Computed values

- BaAs2Cl8 (space group C2/m): MN15 calculated band gap 5.6 eV
- Bi-IV, (010) in-plane biaxial strain of -1.5%: HSEsol+SOC calculated band gap 0.0 eV; vs expt.: Bi (phase not stated): band gap = 0.8 eV (monolayer, planar honeycomb bonded to SiC(0001), topologically nontrivial gap)
- C2H6Cl5SeTa (space group Cmc21): rVV10 calculated band gap 2.1 eV
- gamma-TiCu, +0.75% [110]/[001] shear strain: PBEsol calculated band gap 0.0 eV
- Ru3As (space group Pm-3n), on the lattice of Fe3As: PBEsol calculated band gap 0.0 eV
- Al7P6Sb (space group Cm), at 1 GPa: TASK calculated band gap 1.2 eV
- 33R-SiC: r2SCAN calculated band gap 2.4 eV; vs expt.: band gap = 3.0 eV (33R)
- HgSb2SeSCl2 (space group Cm), (100) in-plane biaxial strain of +1%: DD-RSH-CAM (remark: doubtful: the step to a band edge, which was taken from another method's bands, may not hold here) calculated band gap 1.9 eV
- Sc5Ag4Al (space group P4/mmm), +1.5% biaxial strain in the (100) plane: HSE06 calculated band gap 0.0 eV
- Sr3WSe6 (space group C2/m): HSE06 calculated band gap 0.5 eV
- Ti4AuC2As (space group P-6m2), +1.5% uniaxial deformation along [11-20]: PBEsol calculated band gap 0.0 eV
- rocksaline MgWN2, (0001) in-plane biaxial strain of -1%: HSE06 calculated band gap 1.7 eV
- RbCdCl2Br (space group P4/mmm), using the CsCdCl2Br cell parameters: GW (G0W0 from HSE06) calculated band gap 3.7 eV
- tetragonal CHN (space group I4mm), at 4 GPa: PBEsol+D3 calculated band gap 6.1 eV
- Re3Ir (space group Pm-3m), (001) in-plane biaxial strain of -2%: HSE12 calculated band gap 0.0 eV
- Au15AgSn4 (space group P4/mmm), using the Pd15AgSn4 cell parameters: LDA calculated band gap 0.0 eV
- WTiMo2S8 (space group Imm2), +2.4% uniaxial strain along [001]: SG4 calculated band gap 0.0 eV
- ZnSnAsP (space group I212121), +1.2% uniaxial deformation along [100]: GW (G0W0 from r2SCAN) calculated band gap 1.1 eV
- Zr4RhPdP2 (space group Pm): r2SCAN calculated band gap 0.0 eV
- Ca2MnBiO6 (space group C2/m), -0.8% uniaxial strain along [010]: HSE06 calculated band gap 0.0 eV
- La3IrNi2Pb3 (space group P-62m): LAK calculated band gap 0.0 eV
- Hf6AlGaN (space group F-43m), on the lattice of Hf6InGaN: MVS calculated band gap 0.0 eV
- A15 Nb3Al (space group Pm-3n), at 1.5 GPa: HSE06 calculated band gap 0.0 eV; vs expt.: Nb3Al (Pm-3n) at ambient pressure: band gap = 0 eV (a metal, no gap)
- La2Pt2SiGe3 (space group Amm2): PBEsol calculated band gap 0.0 eV